r²SCAN gives TiFe3Co8Si4 [#221] a largest atomic moment of 3.11 μB, a magnetisation of 1.30 T, a size of the spin polarisation at Fermi level of 98 % and a lead of parallel spins over the best other order of 127 meV per magnetic atom.

r²SCAN predicts that Sc15VRu8Pt8 [#216] (remark: the magnetic order is undecided) has a largest atomic moment of 1.83 μB, a magnetisation of 0.00 T, a size of the spin polarisation at Fermi level of 0.00 % and a lead of parallel spins over the best other order of -2 meV per magnetic atom.

r2SCAN+U predicts that Ba2NiIrO6 [#156] (remark: the magnetic order is undecided) has a largest atomic moment of 1.75 μB, a magnetisation of 0.18 T, a size of the spin polarisation at Fermi level of 3 % and a lead of parallel spins over the best other order of -5 meV per magnetic atom.

r2SCAN+rVV10 predicts that CuMg12Zn3Te16 [I-43m] has a largest atomic moment of 0.23 μB, a magnetisation of 0.01 T and a size of the spin polarisation at Fermi level of 57 %.

As measured, MnGa2O4 (Fd-3m) has an ordered moment of 3.6 μB (spinel, for Mn, Mn2+ on tetrahedral A sites, neutron diffraction). r2SCAN+U predicts that MnGa2O4 [#227] has a largest atomic moment of 4.05 μB, a magnetisation of 0.00 T and a lead of parallel spins over the best other order of -24 meV per magnetic atom.

r2SCAN+D4 predicts that U2GeSe [#15] has a largest atomic moment of 2.41 μB, a magnetisation of 0.00 T, a size of the spin polarisation at Fermi level of 0.00 % and a lead of parallel spins over the best other order of -11 meV per magnetic atom.

r2SCAN+U gives Ni7FeO8 [#225] a largest atomic moment of 3.42 μB, a magnetisation of 0.16 T and a lead of parallel spins over the best other order of -101 meV per magnetic atom.

r²SCAN gives Fe2PtGe [P4/mmm] a largest atomic moment of 2.98 μB, a magnetisation of 1.24 T, a size of the spin polarisation at Fermi level of 31 % and a lead of parallel spins over the best other order of 6.2 meV per magnetic atom.

HSE06 predicts that Na6VO4(O2)2 [#11] (remark: the magnetic order is undecided) has a largest atomic moment of 0.19 μB, a magnetisation of 0.05 T and a lead of parallel spins over the best other order of 0.0 meV per magnetic atom.

r2SCAN+rVV10 gives CdI2-type VCl2 a largest atomic moment of 2.42 μB, a magnetisation of 0.00 T and a lead of parallel spins over the best other order of -57 meV per magnetic atom.

r²SCAN predicts that Y2Pd [#139] (remark: the magnetic order is undecided) has a largest atomic moment of 0.23 μB, a magnetisation of 0.17 T, a size of the spin polarisation at Fermi level of 9 % and a lead of parallel spins over the best other order of 3 meV per magnetic atom.

r²SCAN predicts that Tl2InCr2HfSe8 [#12] has a largest atomic moment of 2.92 μB, a magnetisation of 0.00 T, a size of the spin polarisation at Fermi level of 0.00 % and a lead of parallel spins over the best other order of -6 meV per magnetic atom.

r2SCAN+U predicts that Rb5AuPu6Cl36 [#146] (remark: the magnetic order is undecided) has a largest atomic moment of 3.36 μB, a magnetisation of 0.00 T and a lead of parallel spins over the best other order of -2 meV per magnetic atom.

r²SCAN predicts that BaW3N6 [#189] (remark: the magnetic order is undecided) has a largest atomic moment of 0.14 μB, a magnetisation of 0.00 T, a size of the spin polarisation at Fermi level of 0.00 % and a lead of parallel spins over the best other order of -2 meV per magnetic atom.

r2SCAN+D3 gives Sr2C [P42/mnm] a largest atomic moment of 0.10 μB, a magnetisation of 0.01 T and a size of the spin polarisation at Fermi level of 47 %.

r²SCAN predicts that CoNi15Cu4 [Cmme] has a largest atomic moment of 2.01 μB, a magnetisation of 0.68 T, a size of the spin polarisation at Fermi level of 69 % and a lead of parallel spins over the best other order of 10 meV per magnetic atom.

In the lab, Cu2V2O7 (Fdd2) shows an ordered moment of 0.84 μB (for Cu, 5 K, neutron powder diffraction). r²SCAN gives α-Cu2V2O7 a largest atomic moment of 0.65 μB, a magnetisation of 0.00 T and a lead of parallel spins over the best other order of -10 meV per magnetic atom.

r²SCAN gives GdIr2Si2 [#139] a largest atomic moment of 7.11 μB, a magnetisation of 0.00 T, a size of the spin polarisation at Fermi level of 0.00 % and a lead of parallel spins over the best other order of -28 meV per magnetic atom.

r2SCAN+rVV10 gives Ni2GeSe [#51] (remark: the magnetic order is undecided) a largest atomic moment of 0.24 μB, a magnetisation of 0.00 T, a size of the spin polarisation at Fermi level of 0.00 % and a lead of parallel spins over the best other order of -2 meV per magnetic atom.

r²SCAN predicts that HfZr2Fe5Co [#164] has a largest atomic moment of 2.55 μB, a magnetisation of 0.94 T, a size of the spin polarisation at Fermi level of 11 % and a lead of parallel spins over the best other order of 42 meV per magnetic atom.

r²SCAN predicts that YThRu2 [Amm2] (remark: the magnetic order is undecided) has a largest atomic moment of 0.17 μB, a magnetisation of 0.03 T, a size of the spin polarisation at Fermi level of 7 % and a lead of parallel spins over the best other order of 1 meV per magnetic atom.

HSE06 gives Li3Co3TaO7 [#146] a largest atomic moment of 2.58 μB, a magnetisation of 0.00 T and a lead of parallel spins over the best other order of -17 meV per magnetic atom.

r2SCANh gives ordered inverse spinel Mg2MnO4 (remark: the magnetic order is undecided) a largest atomic moment of 2.56 μB, a magnetisation of 0.00 T and a lead of parallel spins over the best other order of -1 meV per magnetic atom.

HSE06 predicts that CsGdO2 [#166] has a largest atomic moment of 6.89 μB, a magnetisation of 0.00 T and a lead of parallel spins over the best other order of -2 meV per magnetic atom.